First-principles data

* CdZn in P-6m2, (11-20) slab, 8.7 Å slab: DFT-PBE electron work function 3.94 eV
* Cs2NF in Imm2, (1 0 0) slab, 5.6 Å slab: DFT-r2SCAN electron work function 1.34 eV
* Nb4As3P in Cm, (010) surface, 8.5 Å film: DFT-PBEsol electron work function 4.48 eV
* Pb3Si2C3, neutral C vacancy (site 1 of 3) in a sheet, 32-atom cell: DFT-PBE (remark: doubtful) electron work function 4.09 eV
* AuSn, thin (10-10)-oriented layer, around 12 Å in thickness: r²SCAN+rVV10+SOC electron work function 4.48 eV
* ZrSeTe in P3m1, two-dimensional structure, N = 3 layers: DFT (LDA) (remark: doubtful) electron work function 5.22 eV
* PtNiGe2 in Pmn21, (100) surface, 3.6 Å film: DFT-PBEsol electron work function 4.96 eV
* Ni, (1 1 0) slab, 3.7 Å slab: DFT-PBEsol electron work function 4.58 eV; vs measured: work function = 5.04 eV (fcc, single crystal, (110) face, photoemission)
* NbSe2 in P63/mmc, two-dimensional structure, layer count 1: DFT-r2SCAN electron work function 5.65 eV; vs measured: NbSe2 (P63/mmc): work function = 5.9 eV
* SnSb2Te4, V_Sn^× in a sheet, simulation box of 28 atoms: optB88-vdW electron work function 5.17 eV
* TaMo in Cmmm, (100) surface, 8.0 Å film: DFT-r2SCAN electron work function 3.86 eV
* Te in Cmmm, (1 0 0) slab, 4.5 Å slab: optB88-vdW electron work function 4.65 eV; vs measured: Te (P3121): work function = 4.8 eV (photoelectric)
* Au, (0 0 1) slab, 6.2 Å slab: DFT-PBE electron work function 5.16 eV; vs measured: work function = 5.47 eV (fcc, single crystal, (001) face)
* Os4Cd3Si3 in C2/m, (1 0 0) slab, 7.0 Å slab: DFT-PBEsol electron work function 3.92 eV
* TiNbSi2 in Immm, (1 0 0) slab, 3.6 Å slab: DFT-PBEsol electron work function 3.34 eV
* delta-TiH2 in Fm-3m, (111) surface, 23.0 Å film: optB88-vdW electron work function 4.38 eV
* PtPdSi2 in P21/m, (001) surface, 6.1 Å film: DFT-PBE electron work function 4.60 eV
* In, thin (001)-oriented layer, around 9 Å in thickness: DFT-PBE electron work function 3.93 eV
* CuCrS2 in R3m, (11-20) slab, 5.2 Å slab: vdW-DF2 electron work function 5.16 eV
* hcp Rh, (11-20) slab, 8.2 Å slab: rev-vdW-DF2 electron work function 4.48 eV; vs measured: Rh (Fm-3m): work function = 4.98 eV (thermionic)
* Zr2NbMoC4 in C2/m, (0 1 0) slab, 8.0 Å slab: DFT-PBEsol electron work function 3.63 eV
* HfSiSe in P4/nmm, (100) surface, 3.6 Å film: DFT-r2SCAN electron work function 4.57 eV
* TaNb2WO8 in Cmm2, (010) surface, 7.0 Å film: DFT-PBE electron work function 4.74 eV
* Pd in Fm-3m, (111) surface, 6.8 Å film: DFT-PBEsol electron work function 5.38 eV; vs measured: work function = 5.55 eV ((111) face)
* NbSiAs in P4/nmm, (1 0 0) slab, 10.4 Å slab: DFT-r2SCAN electron work function 4.47 eV
* α-ZrSi, (1 0 0) slab, 13.9 Å slab: AM05 electron work function 2.55 eV
* PtCdPb in F-43m, (1 1 0) slab, 4.6 Å slab: DFT-PBEsol electron work function 4.01 eV
* Ag2Ni3Sn2 in C2/m, (0 0 1) slab, 5.0 Å slab: DFT-PBEsol electron work function 4.48 eV
* FeS, two-dimensional structure: DFT (LDA) electron work function 5.08 eV
* O3-NaCoO2 in R-3m, (11-20) slab, 4.4 Å slab: DFT-PBE electron work function 3.48 eV
* Pt2GeSi in Pmn21, (1 0 0) slab, 5.4 Å slab: DFT-PBEsol electron work function 4.83 eV
* Ni2Cu3 in Immm, (0 0 1) slab, 6.2 Å slab: optB88-vdW (remark: doubtful: the run may have ended in a false, metastable or unconverged electronic or spin state) electron work function 5.01 eV